Calculated properties

YAlO3 [Pnma], start: r²SCAN by GW (G0W0 from r2SCAN) => calculated VBM–CBM gap 8.26 eV
TaAgSe3 [Cmcm] by HSE06 => calculated VBM–CBM gap 0.00 eV
Co6Y [I4/mmm] by r2SCAN => calculated VBM–CBM gap 0.00 eV
PdTlCsF6 [F-43m] by HSE06 => calculated VBM–CBM gap 3.53 eV
Rb2SbCl6 [Fm-3m] by HSE06 => calculated VBM–CBM gap 0.00 eV
Bi2TlNaK2 [Ibam] by HSE06 => calculated VBM–CBM gap 0.08 eV
SrGeB2O6 [R-3] by GW (G0W0 from r2SCAN) => calculated VBM–CBM gap 7.77 eV
PaInF8 [P-4] by DD-r2SCANH with spin-orbit coupling => calculated VBM–CBM gap 8.35 eV
V9Mn2K2O17 [P1] by r2SCANh => calculated VBM–CBM gap 0.94 eV
tetragonal YPO4 by DD-RSH-CAM with spin-orbit coupling => calculated VBM–CBM gap 10.04 eV; vs lab value: optical gap 8.55 eV (powder, 7 K, exciton peak in VUV luminescence excitation spectrum)
PdCs2I6 [I4/mmm] by r2SCAN => calculated VBM–CBM gap 0.71 eV
Eu2H3S3Cl [Pm] by r2SCAN => calculated VBM–CBM gap 0.69 eV
WPbO4 [Cmc2_1] by r2SCANh => calculated VBM–CBM gap 2.57 eV; vs lab value: WPbO4 (I41/a): optical gap 3.8 eV (Urbach fit of room-temperature absorption edge)
PbCO3 [R3m] by r2SCAN+rVV10 => calculated VBM–CBM gap 3.88 eV; vs lab value: PbCO3 (Pnma): band gap 4.4 eV
Fe2MgO4 [Cmcm] by HSE06 => calculated VBM–CBM gap 3.15 eV
Lu2O5Se [P2_1/c] by HSE06 => calculated VBM–CBM gap 5.29 eV
Sc2AgS3Cl [P3m1] by HSE06 => calculated VBM–CBM gap 0.51 eV
Au2KRbTe2 [Amm2] by HSE06 => calculated VBM–CBM gap 2.53 eV
NbCrF6 [P-1] by HSE06 => calculated VBM–CBM gap 1.76 eV
BaKSb [Pnma] by HSE06 => calculated VBM–CBM gap 1.44 eV
ZrIBr2 [Pmmn] by r2SCAN+rVV10 => calculated VBM–CBM gap 0.30 eV
K2BF5 [P-42_1m] by r2SCAN => calculated VBM–CBM gap 6.49 eV
TiMgN2 [P2/c] by PBE => calculated VBM–CBM gap 0.44 eV
MnNiAc2O6 [R-3] by HSE06 => calculated VBM–CBM gap 2.66 eV
AlScCO [P-3m1] by HSE06 => calculated VBM–CBM gap 1.08 eV
3R-InAgO2 by HSE06 => calculated VBM–CBM gap 1.64 eV; vs lab value: optical gap 1.9 eV (optical onset)
Cu2La4O4Se3 [R-3m] by HSE06 => calculated VBM–CBM gap 2.20 eV
SnCl2 [Cm] by HSE06 => calculated VBM–CBM gap 3.76 eV; vs lab value: SnCl2 (Pnma): band gap 3.9 eV
La2YGe6 [Cmmm] by r2SCAN => calculated VBM–CBM gap 0.00 eV
NaLiCoS2 [P3m1] by r2SCAN+rVV10 => calculated VBM–CBM gap 1.14 eV
SnGaRbTe4 [P4/nbm] by r2SCAN+rVV10 => calculated VBM–CBM gap 0.65 eV
MnOF [Pna2_1] by r2SCAN+U => calculated VBM–CBM gap 0.00 eV